Simulation summary

1. CoNiO2 (P2/m), -1.2% biaxial strain in the (001) plane: rigid-ion Morse (force field) (remark: doubtful: it relaxed to a cell whose proportions differ from the given one's by over 8%) energy relative to the unstrained cell 2.936 meV/atom, mean in-plane stress, positive in tension -4.323 GPa
2. Pt$_{7}$Li (#225), on the lattice of Pt7Cu: PBE density of states within about 0.2 eV of the Fermi level 1.167 states/eV per atom
3. InS (R3m): PBE+D3 calculated smallest direct gap 0.734 eV; vs experiment: InS (orthorhombic, Pnnm): smallest direct gap 2.58 eV (single crystal, 10 K, optical absorption)
4. InGaSe2 (P-6m2): PET-OMAD-S+D3(BJ) (machine-learned potential) volume 25.0 Å³/atom
5. sodium oxide (Na$_{2}$O) (#224), on the lattice of Ag2O: RPBE elastic constant C11 35.30 GPa, elastic constant C12 47.77 GPa, elastic constant C44 11.80 GPa
6. Al2PSb (Ima2): LDA calculated band gap 0.19 eV
7. Na2MoO4 (Fd-3m), -1% biaxial strain in the (001) plane: r2SCAN density 3.721 g/cm³, mean distance to the nearest neighbour 1.938 Å, shortest distance from Mo to its first shell of neighbours 1.772 Å, longest distance from Mo to its first shell of neighbours 1.772 Å, strain normal to the (001) plane 0.625 %; vs experiment: unstrained Na2MoO4 (cubic, H1_1 type, Fd-3m): density 3.6 g/cm³
8. wurtzite cadmium telluride (#186): PBE elastic constant C33 62.36 GPa, elastic constant C44 10.89 GPa, Poisson's ratio (Hill average) 0.336, longitudinal speed of sound in a polycrystal 3.083 km/s, transverse speed of sound in a polycrystal 1.534 km/s, elastic Debye temperature 154.8 K; vs experiment: CdTe (F-43m): longitudinal speed of sound 3.08 km/s, Debye temperature 160 K (calorimetric, limit T to 0 K); CdTe (zincblende, F-43m): Poisson's ratio 0.41, transverse speed of sound 1.7 km/s (300 K)
9. lithium peroxide (LiO) (#131): PBEsol density 1.829 g/cm³, mean distance to the nearest neighbour 1.905 Å, lattice constant a 3.283 Å, lattice constant c 3.866 Å, mean distance from the Li site to its 4 nearest neighbours 1.905 Å; vs experiment: LiO (hexagonal, P63/mmc): density 2.31 g/cm³ (298 K)
10. V$_{3}$CrO$_{8}$ (#65), +1% biaxial strain in the (001) plane: revPBE net moment 0.42 μB/atom
11. ZnGeN2 (R3m), at 5 GPa: PBEsol volume 11.2 Å³/atom; vs experiment: ZnGeN2 (Pna21) at ambient pressure: volume 11.40 Å³/atom (diffraction)
12. YRu$_{3}$GaBi (#187): SevenNet-l3i5 (machine-learned potential) energy of formation -0.08 eV/atom
13. w-indium nitride, +1.5% biaxial strain in the (10-10) plane: PBE+D3(BJ) energy relative to the unstrained cell 4.595 meV/atom, mean in-plane stress, positive in tension 3.065 GPa
14. WTaS$_{3}$Se (#156): PBE+D3(BJ) volume 18.7 Å³/atom
15. Ti$_{2}$Co$_{3}$Pt$_{3}$ (#194): PBE largest spin moment on one atom 1.230 μB
16. yttrium niobate (YNbO$_{4}$) (#4), -2.4% biaxial strain in the (100) plane: HSE06@PBE calculated band gap 4.38 eV; vs experiment: unstrained YNbO4 (C2/c): optical gap 4.3 eV (luminescence excitation spectrum)
17. Ga$_{2}$Al$_{2}$As$_{3}$Bi (#6): GFN1-xTB (tight binding) volume 26.4 Å³/atom
18. Na$_{6}$Cr$_{2}$O$_{7}$ (#7): PBE+U net moment 0.27 μB/atom
19. manganese sulfide (MnS) (#119): PBE hole mass (harmonic mean over directions) 1.068 m_e, largest spin moment on one atom 4.019 μB; vs experiment: MnS (α, Fm-3m): ordered moment 5 μB (for Mn, low temperature, neutron diffraction)
20. DyZnPO (#166): PBEsol density of states within about 0.2 eV of the Fermi level 1.632 states/eV per atom, spin polarisation near the Fermi level -96.20 %, largest spin moment on one atom 4.745 μB
21. Sr4Fe6O13 (Fmm2): r2SCAN largest spin moment on one atom 3.970 μB
22. ordered CoGe$_{0.5}$Si$_{0.5}$ (#4), +0.5% uniaxial strain along [010]: PBE longest distance from Si to its first shell of neighbours 2.847 Å, mean transverse strain -0.152 %
23. Sc$_{3}$YIn$_{2}$Ga$_{3}$P$_{9}$ (#157): vdW-DF density of states within about 0.4 eV of the Fermi level 0.277 states/eV per atom
24. LaLi$_{2}$In (#225), at 0.5 GPa: PBE (remark: without LO-TO splitting) top optical phonon 310 cm-1
25. WSSe, 2D sheet, +1.6% biaxial strain in its plane: LDA energy relative to the unstrained cell 7.631 meV/atom, mean in-plane stress, positive in tension 2.630 N/m
26. Ni$_{3}$Pt (#221), on the lattice of Ni3Fe: PET-OMat-S (machine-learned potential) bulk modulus 315 GPa
27. Ga$_{3}$P$_{2}$N (#36), +2.4% uniaxial strain along [001], other dimensions held: PBEsol mean distance to the nearest neighbour 2.107 Å, shortest distance from Ga to its first shell of neighbours 1.975 Å, longest distance from Ga to its first shell of neighbours 2.037 Å
28. cubic diamond (carbon), +2% biaxial strain in the (001) plane, other dimensions held: CHGNet 0.3.0 (machine-learned potential) (remark: without LO-TO splitting) top optical phonon 988 cm-1; vs experiment: unstrained C (diamond, Fd-3m): highest zone-centre phonon 1332 cm⁻¹ (single crystal, Raman)
29. Ga$_{2}$Al$_{3}$As$_{4}$Bi (#160): SevenNet-0 (machine-learned potential) bulk modulus 56 GPa
30. CoAuCu (P3m1), at 7.5 GPa: PET-OMat-S (machine-learned potential) volume 13.3 Å³/atom
31. ordered Mg$_{0.5}$Cd$_{0.5}$WO$_{3}$ (#31), -2.4% biaxial strain in the (010) plane: PBEsol volume 10.6 Å³/atom
32. FeB-type TiSi (Pnma), +3% uniaxial strain along [001]: r2SCAN (remark: without LO-TO splitting) top optical phonon 458 cm-1